DFT results

WC-type CrC
functional: DFT (PBEsol)
remark: without LO-TO splitting
highest zone-center phonon: 631 cm⁻¹

Al1 As1 P2 Sb2 (P3m1)
functional: MACE-MPA-0+D3(BJ) (machine-learned potential)
remark: doubtful: it relaxed to a cell whose proportions differ from the given one's by over 8%; without LO-TO splitting
highest zone-center phonon: 422 cm⁻¹

Co1 Mn1 Ni6 (Pmm2)
functional: MEAM (force field)
remark: without LO-TO splitting
highest zone-center phonon: 296 cm⁻¹

ThCo2H2 (P6/mmm)
functional: r2SCAN meta-GGA
remark: without LO-TO splitting
highest zone-center phonon: 1208 cm⁻¹

GaAl5N6 (P31m), +1% biaxial strain in the (11-20) plane
functional: DFT (PBE)
remark: without LO-TO splitting
highest zone-center phonon: 697 cm⁻¹

O1 Te8 (C2)
functional: DFT (PBEsol)
remark: without LO-TO splitting
highest zone-center phonon: 426 cm⁻¹

L12 Pt3Sn (Pm-3m), -1.5% biaxial strain in the (110) plane
functional: DFT (PBEsol)
remark: without LO-TO splitting
highest zone-center phonon: 184 cm⁻¹

SnSiC2 (P3m1)
functional: DFT (PBE)
remark: without LO-TO splitting
highest zone-center phonon: 831 cm⁻¹

Al2 B4 N3 P1 Sb2 (Pm)
functional: MACE-MPA-0 (machine-learned potential)
remark: without LO-TO splitting
highest zone-center phonon: 935 cm⁻¹

ordered Hf0.5Zr0.5C (P4/mmm), -4.5% uniaxial strain along [100], other dimensions held
functional: DFT (PBE)
remark: without LO-TO splitting
highest zone-center phonon: 561 cm⁻¹

C, sheet, +3.2% biaxial strain in its plane
functional: DFT (PBE)
remark: without LO-TO splitting
highest zone-center phonon: 1384 cm⁻¹

ordered In0.5Ga0.5P0.5Sb0.5 (Pmm2), +2% biaxial strain in the (001) plane, other dimensions held
functional: CHGNet 0.3.0 (machine-learned potential)
remark: doubtful: it relaxed to a cell whose proportions differ from the given one's by over 8%; without LO-TO splitting
highest zone-center phonon: 227 cm⁻¹

ordered Al0.2Ga0.8P0.6As0.4 (R3m)
functional: GFN1-xTB (tight binding)
remark: without LO-TO splitting
highest zone-center phonon: 367 cm⁻¹

In5PAs3Sb (R3m)
functional: SevenNet-l3i5 (machine-learned potential)
remark: without LO-TO splitting
highest zone-center phonon: 302 cm⁻¹

ordered Ge0.875Si0.125 (P3m1)
functional: DFT (PBEsol)
remark: without LO-TO splitting
highest zone-center phonon: 385 cm⁻¹

MgHgO2 (P3m1)
functional: PET-OMat-S (machine-learned potential)
remark: without LO-TO splitting
highest zone-center phonon: 567 cm⁻¹

hexagonal NiTe, -3% uniaxial strain along [0001]
functional: DFT (PBEsol)
remark: without LO-TO splitting
highest zone-center phonon: 251 cm⁻¹

ScGaN2 (R-3m), on the lattice of ScInN2
functional: DFT (PBEsol)
remark: without LO-TO splitting
highest zone-center phonon: 526 cm⁻¹

ordered AlP0.5Sb0.5 (P-4m2), +2.4% uniaxial strain along [100]
functional: rev-vdW-DF2
remark: without LO-TO splitting
highest zone-center phonon: 372 cm⁻¹

HfSiO4 (F-43m), -2.25% biaxial strain in the (001) plane, other dimensions held
functional: DFT (PBE)
remark: without LO-TO splitting
highest zone-center phonon: 1127 cm⁻¹
expt.: unstrained HfSiO4 (I41/amd): highest zone-centre phonon = 1022 cm⁻¹ (powder, Raman spectroscopy)

Li6 O4 Zn1 (P42/nmc), +1% biaxial strain in the (001) plane
functional: rigid-ion Morse (force field)
remark: without LO-TO splitting
highest zone-center phonon: 724 cm⁻¹

O6 S1 Sc1 Ti1 (P312)
functional: MACE-MPA-0 (machine-learned potential)
remark: without LO-TO splitting
highest zone-center phonon: 669 cm⁻¹

Ag1 Ca1 N2 Sc1 (R3m)
functional: PET-MAD-S 1.6 (machine-learned potential)
remark: without LO-TO splitting
highest zone-center phonon: 496 cm⁻¹

AgSbSeTe (P3m1), -1% biaxial strain in the (0001) plane
functional: MACE-MPA-0 (machine-learned potential)
remark: without LO-TO splitting
highest zone-center phonon: 141 cm⁻¹

AgCu4NiSn2 (Amm2)
functional: MACE-MPA-0 (machine-learned potential)
remark: without LO-TO splitting
highest zone-center phonon: 192 cm⁻¹

ordered Cd0.5Zn0.5Te (P-4m2), -1.2% biaxial strain in the (110) plane
functional: bond-order (force field)
remark: without LO-TO splitting
highest zone-center phonon: 240 cm⁻¹

wurtzite InSb (P63mc), -0.5% biaxial strain in the (11-20) plane
functional: revPBE+D3(BJ)
remark: without LO-TO splitting
highest zone-center phonon: 185 cm⁻¹
expt.: unstrained InSb (F-43m): highest zone-centre phonon = 179.5 cm⁻¹ (300 K, THz-TDS and far-FTIR reflectivity)

ordered InAs0.25Sb0.75 (P-43m)
functional: DFT (PBEsol)
remark: without LO-TO splitting
highest zone-center phonon: 191 cm⁻¹

O5 Ta2 (Cmmm), -3% uniaxial strain along [100]
functional: DFT (PBE)
remark: without LO-TO splitting
highest zone-center phonon: 843 cm⁻¹

ordered Hf0.5Zr0.5S1.5Se0.5 (P3m1), +2.4% biaxial strain in the (0001) plane
functional: MACE-MPA-0+D3(BJ) (machine-learned potential)
remark: without LO-TO splitting
highest zone-center phonon: 308 cm⁻¹

Li3 Nb1 S4 (P-43m), +2.25% biaxial strain in the (001) plane
functional: optB88-vdW
remark: without LO-TO splitting
highest zone-center phonon: 479 cm⁻¹

NbTi3Si4 (Pm)
functional: PET-MAD-S 1.6 (machine-learned potential)
remark: without LO-TO splitting
highest zone-center phonon: 456 cm⁻¹